Benchmark for Na2Mn(SeO4)2·2H2O (P21/c)

Density. Experiment gives 3.25 g/cm³ (pycnometry) and 3.255 g/cm³ (X-ray density). Calculations give 3.29 g/cm³ with r²SCAN+U.

Volume. In the lab it is 11.38 Å³/atom (diffraction). Calculations give 11.23 Å³/atom with r²SCAN+U.